DFT results

With GGA-PBEsol, we obtain for ordered Ga0.5Al0.5As (space group Cm) (+1% biaxial strain parallel to (001)) a volume of 23.3 Å³/atom.
Calculations on a sheet of As2Se3 (+1.2% uniaxial strain along a shortest lattice vector) with LDA yield an ionization energy of 5.34 eV.
Calculations on chalcopyrite AgAlSe2 (space group I-42d) with GGA-PBE yield a volume of 25.3 Å³/atom. In experiments on it, the volume is 23.83 Å³/atom (diffraction).
With PET-OMAD-S (machine-learned potential), we obtain for ZrPtSi2 (space group Pmc21) (-2% uniaxial strain parallel to [010]) a strain energy Es of 3.904 meV/atom and a uniaxial stress σ (positive in tension) of -3.698 GPa.
With PBE+D3(BJ), we obtain for Al4B4N4As3P (space group P-6m2) (remark: without LO-TO splitting) a top zone-centre optical mode of 1003 cm^-1.
Calculations on HfVN2 (space group P-6m2) (-1.2% biaxial strain parallel to (0001)) with GGA-PBEsol yield a cell length a of 2.898 angstrom, a c of 5.327 angstrom, a ρ of 11.03 g/cm^3, a mean nearest-neighbor separation of 2.108 angstrom, a shortest Hf nearest-neighbour distance of 2.205 angstrom and a longest Hf bond length in the first coordination shell of 2.205 angstrom.
With SevenNet-l3i5 (machine-learned potential), we obtain for Rb2ZnCoCl6 (space group P-3m1) a frequency of the lowest Γ-point optical mode (negative values denote imaginary frequencies) of 25.76 cm^-1.
Calculations on Hf2WTaO8 (space group Cmmm) with GGA-PBEsol (remark: doubtful) yield a density of states N(E) averaged over approximately EF ± 0.4 eV of 0.500 states/eV per atom.
Calculations on Sr2LuIn (space group Fm-3m) with GGA-PBE yield a density of states N(E) averaged over approximately EF ± 0.2 eV of 0.556 states/eV per atom and an average band velocity magnitude at EF of 3.751 10⁵ m/s.
With GGA-PBE, we obtain for YSc2BN4 (space group I4/mmm) a density of states N(E) averaged over approximately EF ± 0.2 eV of 0.033 states/eV per atom.
Calculations on a nanosheet of Zr2S2SeTe with LDA yield an E_f of -1.27 eV per atom.
With MACE-MPA-0 (machine-learned potential), we obtain for Sr2HfTiO6 (space group I4/m) (-3% biaxial strain parallel to (001)) a strain energy Es of 22.53 meV/atom and a mean in-plane stress (negative in compression) of -9.532 GPa.
With GGA-PBEsol, we obtain for CoCuTe4 (space group P21/c) (+1.5% biaxial strain parallel to (001)) a longest Cu bond length in the first coordination shell of 2.822 angstrom and an out-of-plane strain ε⊥ for the (001) orientation of -0.841 %.
Calculations on Pb2Sn4S3Se3 (space group Pm) (-1.5% uniaxial strain parallel to [001]) with rSCAN yield a theoretical lowest direct bandgap of 0.696 eV.
Calculations on a nanosheet of ordered W0.5Mo0.5O2 with GGA-PBE yield a mean nearest-neighbor separation of 2.034 angstrom, a thickness between the outermost atoms of 2.462 angstrom, a cell length a of 2.829 angstrom, a unit-cell edge length b of 4.901 angstrom and an average distance from the O site to its 3 nearest neighbors of 2.045 angstrom.
With GGA-PBE, we obtain for vacancy-ordered double perovskite Cs2SnI6 (+1% uniaxial strain parallel to [111]) a volume of 48.8 Å³/atom. In experiments on unstrained Cs2SnI6 (Fm-3m), the volume is 43.67 Å³/atom (293 K, diffraction).
With GGA-PBEsol, we obtain for PbSi2 (space group I-4m2) (on the lattice of SnSi2) (remark: doubtful) a density of states N(E) averaged over approximately EF ± 0.2 eV of 0.067 states/eV per atom.
With GGA-PBE, we obtain for Cd8SSe4Te3 (space group P3m1) (+1% biaxial strain parallel to (0001)) (remark: doubtful: the gap is so narrow that the bands may be crossed or inverted) a theoretical lowest direct bandgap of 0.060 eV.
Calculations on Cs3ZnCl5 (space group I4/mcm) (-1.5% uniaxial strain parallel to [110]) with GGA-PBEsol yield an electron band mass of 0.42 mₑ.
Calculations on FeRu (space group P4/nmm) with GGA-PBEsol yield a density of states N(E) averaged over approximately EF ± 0.2 eV of 1.034 states/eV per atom, a spin polarisation near the Fermi level of 0.08 % and a maximum site-projected spin moment of 2.368 Bohr magnetons.
Calculations on ordered AlAs0.5Sb0.5 (space group P-4m2) (+2% biaxial strain parallel to (001)) with GGA-PBEsol yield a cell length a of 4.269 angstrom, a c of 5.797 angstrom, a ρ of 3.940 g/cm^3, a mean nearest-neighbor separation of 2.551 angstrom, a shortest Sb nearest-neighbour distance of 2.643 angstrom and a longest Sb bond length in the first coordination shell of 2.643 angstrom.
With rev-vdW-DF2, we obtain for a nanosheet of WAsBr (remark: doubtful) a conduction band minimum below the vacuum level of 5.01 eV.
With GGA-PBEsol, we obtain for ordered MgS0.5Te0.5 (space group P3m1) (-1% biaxial strain parallel to (0001)) a cell length a of 4.250 angstrom, a c of 13.94 angstrom, a ρ of 3.171 g/cm^3, a mean nearest-neighbor separation of 2.549 angstrom, a shortest Te nearest-neighbour distance of 2.705 angstrom and a longest Te bond length in the first coordination shell of 2.798 angstrom.
Calculations on AlB7N8 (space group Cm) (pressurized to 1 GPa) with PBE+D3(BJ) yield an electron band mass of 1.93 mₑ.
With PBEsol+D3(BJ), we obtain for rocksalt SrS (space group Fm-3m) a volume of 25.6 Å³/atom. Measurements on it find a volume of 27.26 Å³/atom (diffraction).
Calculations on gamma′-Fe4C (+1.6% uniaxial strain parallel to [110]) with PET-OMat-S (machine-learned potential) yield a volume of 10.7 Å³/atom.
With MACE-MPA-0 (machine-learned potential), we obtain for HgMnS2 (space group P3m1) (remark: not the ground state) a volume of 24.7 Å³/atom.
With GGA-PBEsol, we obtain for perovskite SrTaNO2 a compression modulus of 191 GPa.
With rVV10, we obtain for WCr3O12 (space group Pm) (-1.5% biaxial strain parallel to (001)) a theoretical VBM–CBM gap of 1.13 eV.
With GGA-PBE, we obtain for a nanosheet of Fe2AsI (remark: doubtful) a work function φ of 5.16 eV.
Calculations on Ba2SrTi3O9 (space group P-3m1) (-3% uniaxial strain along [11-20]) with vdW-DF2 yield an electron band mass of 0.61 mₑ.
Calculations on Ti2NbAl5 (space group Pmm2) (-2% biaxial strain parallel to (100)) with GGA-PBEsol yield a theoretical VBM–CBM gap of 0.00 eV.